Simulation summary

ordered AuGaS1.5Se0.5 (space group R3m, no. 160) by r2SCAN+D3(BJ) => ρ 6.207 g/cc, mean nearest-neighbour distance 2.365 Å, unit-cell parameter a 3.851 Å, unit cell dimension c 44.28 Å, Au-site bond length averaged over the 4 nearest neighbours 2.450 Å
ordered PbSe0.5S0.5 (space group P-4m2, no. 115), constrained to the Hg2SeS lattice by HSE06 => density of states N(E) averaged over approximately EF ± 0.2 eV 0.123 states/eV per atom
MoCu5 (space group Cmmm, no. 65) by LDA => density of states N(E) averaged over approximately EF ± 0.2 eV 0.527 states/eV per atom
PbCd2SeTe2 (space group I4/mmm) by MACE-MPA-0 (machine-learned potential) => frequency of the lowest Γ-point optical mode (negative values denote imaginary frequencies) 28.65 cm-1
C28H10F8S4 (space group P2_1/c, no. 14) by r2SCAN+D3(BJ) => volume per atom 11.3 Å³/atom; vs experiment: volume = 11.56 Å³/atom (153 K, diffraction)
Bi2Sb4O8BrCl (space group I4/mmm) by rSCAN => enthalpy of formation -1.34 eV per atom
SrPbO3 (space group Pm-3m, no. 221) by r2SCAN+rVV10 => volume per atom 15.0 Å³/atom; vs experiment: SrPbO3 (Pnma): volume = 14.54 Å³/atom (diffraction)
TiAg3 (space group I4/mmm, no. 139) by LDA => magnetization M 0.00 μB/atom
PdHgIn4 (space group P4/mmm, no. 123) by HSE06 => density of states N(E) averaged over approximately EF ± 0.2 eV 0.296 states/eV per atom
SnReS4 (space group Pmma) by PBEsol (remark: doubtful: the cells may differ in a second way, such as a distortion that only some of them made, so their differences needn't come from the stated change) => enthalpy of formation -0.25 eV per atom
RbCrTeO6 (space group P312, no. 149), at p = 10 GPa by PBEsol => maximum site-projected spin moment 0.967 μB, magneto-crystalline anisotropy energy per atom (positive values indicate an easy axis) -0.010 meV per atom, magnetocrystalline anisotropy energy per unit volume (positive values favor an easy axis) -0.120 MJ/m³, mL (most magnetic element) -0.003 μB
PtReS4 (space group C2/m, no. 12) by rev-vdW-DF2 => enthalpy of formation -0.35 eV per atom
ZrPd6Ga (space group Cmmm, no. 65), ordered, space group Cmmm by HSE06 (remark: doubtful: it includes the strain energy of another functional's geometry) => enthalpy of formation -0.83 eV per atom
1T-Lu2CCl2 (space group P-3m1, no. 164) by rVV10 => calculated energy gap 0.87 eV
Cr5Te4 (space group I4/m), on the lattice of Ti5Te4 by PBEsol (remark: doubtful) => magnetization M 0.85 μB/atom
TaPd2In (space group P4/mmm, no. 123) by r2SCAN => enthalpy of formation -0.31 eV per atom
Al2O3 (space group Pna2_1, no. 33) by r2SCAN => E_onset (α = 10 μm⁻¹) 7.467 eV, R(589 nm) 6.958 %, n at 589 nm 1.717, absorption index k at 589 nm 0.000, n at 193 nm 1.924, absorption index k at 193 nm 0.066; vs experiment: Al2O3 (corundum, R-3c): refractive index = 1.76 (average value)
Ru4Ag2CuNi5 (space group Cm, no. 8), Cm site ordering, fraction of unlike pairs = 44% by r2SCAN+rVV10 => magnetization M 0.93 μB/atom
InGaAlP3 (space group I4mm, no. 107) by PBEsol => enthalpy of formation -0.13 eV per atom
PtCu3 (space group P4/nmm, no. 129), +2.4% biaxial (001) strain at constant perpendicular cell length by PBEsol => calculated energy gap 0.00 eV; vs experiment: unstrained PtCu3 (disordered fcc (A1), Fm-3m): band gap = 0 eV (metallic, no gap)
NbS (space group P-6m2), +2.25% biaxial strain in the (0001) plane by PBEsol => volume per atom 15.6 Å³/atom; vs experiment: unstrained NbS (P-6m2): volume = 15.55 Å³/atom (diffraction)
RbLi2BrCl2 (space group Immm, no. 71), +1.6% uniaxial deformation along [010], cell otherwise fixed by r2SCAN (remark: doubtful) => directionally averaged hole effective mass (harmonic mean) 1.583 mₑ
Cs2UO4 (space group I4/mmm) by r2SCAN+D3(BJ) => volume per atom 20.4 Å³/atom
RuCo2GeSi2 (space group Amm2, no. 38) by PBEsol => magnetization M 0.22 μB/atom